Simulation summary

Task: estimate the PBEsol result for TaZn2 (Cmmm) (-1.6% uniaxial strain along [001]).
Answer: longest distance from Ta to its first shell of neighbours 2.818 Å and mean transverse strain 0.561 %

Task: estimate the HSE06@PBE result for Ge3Si3N8 (R3) (-0.75% uniaxial strain along [0001]).
Answer: calculated band gap 4.62 eV

Q: What does PET-OMat-S+D3(BJ) (machine-learned potential) give for In8Te3Se3S2 (P3m1) (-1.2% uniaxial strain along [1-100])?
A: The volume is 30.6 Å³ per atom.

Task: estimate the LDA result for CdTiPAs (R3m) (+2% biaxial strain in the (0001) plane) (remark: without LO-TO splitting).
Answer: highest zone-center phonon frequency 425 cm⁻¹

Task: estimate the PBE0@PBE result for willemite-II Si3N4 (I-43d).
Answer: calculated band gap 6.20 eV
Experimentally, Si3N4 (amorphous) has a band gap of 5.0 eV (approximate value).

Q: What does r²SCAN give for bcc Fe?
A: The density of states within about 0.2 eV of the Fermi level is 0.750 states/eV per atom, the mean Fermi velocity is 4.435 10⁵ m/s, the spin polarisation near the Fermi level is -67.43 %, the shear modulus (Hill average) is 66.97 GPa, the Young's modulus (Hill average) is 179.1 GPa and the elastic constant C11 is 232.7 GPa.
Experiment gives Fe (Im-3m) a shear modulus of 81.6 GPa (bcc), a Young's modulus of 207 GPa (ingot iron) and a C11 of 237 GPa (α, single crystal).

Task: estimate the PBEsol result for MgCd2Mn3Te6 (P4/mmm) (at 3 GPa).
Answer: net magnetic moment 1.13 μB per atom

Q: What does MACE-MPA-0 (machine-learned potential) give for CaCoOS (Cmcm)?
A: The bulk modulus is 76 GPa.

Task: estimate the GW (G0W0@PBE) result for ordered AlSb0.75As0.25 (P-43m).
Answer: calculated smallest direct gap 1.453 eV

Task: estimate the PBEsol result for GeSb2Te4 (R-3m) (+1.2% biaxial strain in the (0001) plane).
Answer: lattice constant a 4.296 Å, lattice constant c 38.26 Å, density 6.734 g/cm³, mean distance to the nearest neighbour 2.991 Å, shortest distance from Sb to its first shell of neighbours 3.027 Å and longest distance from Sb to its first shell of neighbours 3.134 Å
In experiments on unstrained GeSb2Te4 (21-layer polytype, R-3m), a = 4.252, c = 41.13 Å (powder, X-ray diffraction). In experiments on unstrained GeSb2Te4 (stable, layered, R-3m), the density is 6.467 g/cm³ (calculated from lattice parameters).

Q: What does AM05 give for Mn6InGaC2 (P4/mmm) (+1.5% biaxial strain in the (001) plane)?
A: The net magnetic moment is 1.08 μB per atom.

Task: estimate the SCAN result for matlockite-type BaFCl.
Answer: calculated smallest direct gap 5.945 eV

Task: estimate the rVV10 result for CoPbH3 (Cmcm) (+2.4% biaxial strain in the (010) plane, other dimensions held).
Answer: mean distance to the nearest neighbour 1.500 Å and longest distance from H to its first shell of neighbours 1.691 Å

Q: What does Stillinger-Weber (force field) give for zincblende CdS (+3% biaxial strain in the (001) plane)?
A: The volume is 25.8 Å³ per atom.
Experiment gives unstrained CdS (F-43m) a volume of 24.81 Å³/atom (diffraction).

Q: What does GLLB-SC give for Ga3Al2P4As (Cm) (+2% uniaxial strain along [001]) (remark: doubtful)?
A: The mean electron effective mass is 0.37 electron masses.

Q: What does PBEsol give for Al8C3Sn3 (C2/m) (at 7.5 GPa)?
A: The density of states within about 0.4 eV of the Fermi level is 0.256 states/eV per atom.

Task: estimate the LDA result for TaNbMoSi6 (P2).
Answer: density of states within about 0.2 eV of the Fermi level 0.317 states/eV per atom

Q: What does LDA (VWN) give for Co2HfSi2 (I4/mmm) (+1.2% biaxial strain in the (001) plane)?
A: The density of states within about 0.2 eV of the Fermi level is 0.569 states/eV per atom.

Q: What does rev-vdW-DF2 give for PBr3 (P63) (+0.5% biaxial strain in the (0001) plane)?
A: The volume is 32.4 Å³ per atom.

Q: What does PET-MAD-S 1.6 (machine-learned potential) give for ordered GaSb0.8As0.2 (I-4m2)?
A: The shear modulus (Hill average) is 31.92 GPa, the Young's modulus (Hill average) is 79.38 GPa, the elastic constant C11 is 99.17 GPa, the elastic constant C12 is 18.16 GPa, the elastic constant C13 is 37.01 GPa and the elastic constant C33 is 81.72 GPa.

Task: estimate the PBEsol result for LaSc2RuO6 (R3) (+4.5% shear strain between [0001] and [1-100]).
Answer: mean distance to the nearest neighbour 2.056 Å, shortest distance from Ru to its first shell of neighbours 2.010 Å and longest distance from Ru to its first shell of neighbours 2.196 Å

Task: estimate the LDA result for InBPAs (P3m1) (-0.8% biaxial strain in the (10-10) plane).
Answer: density of states within about 0.2 eV of the Fermi level 0.081 states/eV per atom, energy relative to the unstrained cell 1.632 meV/atom and mean in-plane stress, positive in tension -1.666 GPa

Task: estimate the PET-OMat-S (machine-learned potential) result for Co2CuAg (P3m1).
Answer: elastic constant C44 38.50 GPa, Poisson's ratio (Hill average) 0.334, longitudinal speed of sound in a polycrystal 4.779 km/s, transverse speed of sound in a polycrystal 2.385 km/s and elastic Debye temperature 339.1 K

Q: What does revPBE give for Cu2NF (P-4m2)?
A: The elastic constant C13 is 70.00 GPa, the elastic constant C33 is 216.4 GPa, the elastic constant C44 is 2.65 GPa and the Poisson's ratio (Hill average) is 0.434.